Crystal & Symmetry & Case & experiment & Functional & Remark & Formation enthalpy [eV per atom] \\
\hline
Zr₂Sn₂S₄TeSe₃ & - & freestanding sheet & - & WC & doubtful: it includes the strain energy of another functional's geometry & -0.8 \\
GeSiS2O2 & C2 & - & - & DFT-r2SCAN & - & -1.4 \\
PdNb₂S₆ & C2/m, No. 12 & - & - & DFT (LDA) & doubtful: it includes the strain energy of another functional's geometry & -1.0 \\
W4Re3 & I4mm & - & - & PET-OMat-S (machine-learned potential) & - & 0.1 \\
Nb₂O₅ & Cmmm, No. 65 & - & Nb2O5 (phase not stated): formation enthalpy -1940 kJ/mol (298 K) & DFT-r2SCAN & - & -2.9 \\
HgZnSe₂ & P3m1, No. 156 & - & - & PET-MAD-S 1.6 (machine-learned potential) & - & -0.5 \\
PdAuSn₂ & P3̄m1, No. 164 & - & - & PET-OMAD-S (machine-learned potential) & - & -0.4 \\
InGaSb₂ & C222, No. 21 & - & - & DFT-PBEsol & - & 0.0 \\
AlB3N2P2 & Cm & - & - & DFT-r2SCAN & - & -0.5 \\
Mg₂SO & P4/mmm, No. 123 & - & - & LAK & doubtful: it includes the strain energy of another functional's geometry & -1.9 \\
Pb2STe & R-3m & - & - & DFT-r2SCAN & doubtful: it includes the strain energy of another functional's geometry & -0.6 \\
CoIrSi2 & Pmn21 & - & - & MACE-MPA-0 (machine-learned potential) & doubtful: it relaxed to a cell whose proportions differ from the given one's by over 8% & -0.6 \\
BiBr₃ & C2/m, No. 12 & - & BiBr3 (P21/c): formation enthalpy -276 kJ/mol (at 298 K) & SevenNet-0+D3(BJ) (machine-learned potential) & - & -1.0 \\
FeNiB₂ & P2₁/m, No. 11 & - & - & MACE-MPA-0 (machine-learned potential) & - & -0.3 \\
LaAgF₄ & R3̄m, No. 166 & - & - & PBEsol+D3(BJ) & - & -3.1 \\
KNaMn₂Fe₂As₄ & Cmm2, No. 35 & - & - & DFT-PBEsol & - & -0.3 \\
PdAuIn₈ & C222, No. 21 & - & - & DFT-PBEsol & doubtful: it includes the strain energy of another functional's geometry & -0.1 \\
W₃S₄Se₂ & Cm, No. 8 & - & - & rev-vdW-DF2 & - & -0.8 \\
In₃Al₅As₈ & Amm2, No. 38 & - & - & DFT-PBEsol & doubtful: it includes the strain energy of another functional's geometry & -0.3 \\
MgSn₃O₄ & Amm2, No. 38 & freestanding sheet, 1-layer-thick film & - & LAK & doubtful: it includes the strain energy of another functional's geometry & -1.7 \\
monoclinic ZrO₂ & P2₁/c, No. 14 & - & formation enthalpy -263.04 kcal/mol (α, monoclinic, single crystal, 298.15 K) & DFT-PBEsol & - & -3.6 \\
TiSi2O6 & C2 & - & - & revPBE & doubtful: it includes the strain energy of another functional's geometry & -2.8 \\
YCI & C2/m, No. 12 & freestanding sheet, 1-layer-thick film & - & MACE-MPA-0 (machine-learned potential) & doubtful: it includes the strain energy of another functional's geometry & -1.0 \\
FePS3 & C2/m & - & - & rev-vdW-DF2 & - & -0.3 \\